r²SCAN run on alpha-EuB3O6 finished: volume = 10.0 Å³/atom [measured: volume 9.87 Å³/atom (293 K, diffraction)]